DFT results

Q: What does r2SCANh give for SrBiO3 (P21/c)?
A: The cell volume per atom is 15.3 Å³ per atom.
Experimentally, it has a volume of 15.38 Å³/atom (diffraction).

Q: What does DFT-r2SCAN give for Tl2Pd3Se4 (Fmmm, No. 69)?
A: The theoretical density is 7.80 g/cm³, the formation energy ΔEcp relative to the most competing phases is 6 meV per atom and the cohesive energy is 3.39 eV/atom.